- ordered Ta₀.₅Nb₀.₅Te₄ (space group P422): PBE volume per atom 30.4 Å3/atom
- ordered Hf₀.₂Zr₀.₂Ti₀.₆N (space group Imm2): PET-MAD-S 1.6 (machine-learned potential) formation enthalpy -1.94 eV/atom
- ruthenium (Ru), (101̄0)-oriented surface, 18.8 Å thick: EAM (force field) surface energy 2.93 J m⁻²
- CrFeTe₂ (space group Imm2): PET-OMat-S (machine-learned potential) volume per atom 21.0 Å3/atom
- 3R-molybdenum disulfide (space group R3m), nanosheet, N = 4 layers: r2SCAN+rVV10 (remark: doubtful) ionization potential (IP) 5.25 eV [measured: MoS2 (2H monolayer, P63/mmc): ionisation energy 6.02 eV (monolayer, UPS)]
- TiHfCN (space group R3m), neutral Hf vacancy, 64-atom cell: PBE (remark: doubtful) density of states within about 0.4 eV of the Fermi energy 0.211 states/eV per atom
- B₃BiAsSb (space group P3m1), Se dopant on an As site, substitution level 1/4: PBEsol lattice constant a 3.679 Å, unit cell dimension c 8.906 Å, mean dopant–neighbour distance over the 4 closest atoms 2.263 Å, change in cell volume per atom 1.022 %
- antimony selenide (Sb₂Se₃) (space group Pnma), nanosheet, N = 2 layers: RPBE+D3(BJ) EA 4.26 eV [measured: Sb2Se3 (Pnma): electron affinity 4.15 eV]
- bcc iron, (001)-oriented surface, 4.2 Å thick: r²SCAN electron work function 3.70 eV [measured: work function 4.4 eV ((001) face, approximate value)]
- alpha-titanium nitride bromide, nanosheet, 1 ML: PBEsol computed band gap 0.56 eV
- LiGaS2 (space group P-3m1), P substituting for S, 1 in 18: PBEsol substitutional energy 2.39 eV
- ScGaYAlN₄ (space group Pm), neutral Y antisite on the Sc site, 32-atom simulation cell: HSE03 computed largest energy gap near the Fermi level 2.677 eV, computed HOMO-LUMO gap 2.677 eV
- WMo₆ (space group C2/m): PBEsol density of states within about 0.2 eV of the Fermi energy 0.578 states/eV per atom
- SrGa4 (space group I4/mmm): LDA density of states within about 0.4 eV of the Fermi energy 0.246 states/eV per atom
- yttrium phosphide (YP) (space group Fm3̄m), (001)-oriented surface, 16.8 Å thick: r²SCAN electron work function 4.04 eV
- cadmium oxide (CdO) (space group F4̄3m), (110)-oriented surface, 10.9 Å thick: PBE mean nearest-neighbour distance 2.169 Å, distance between the top and bottom atomic planes of the slab 9.083 Å, minimum interatomic distance 2.092 Å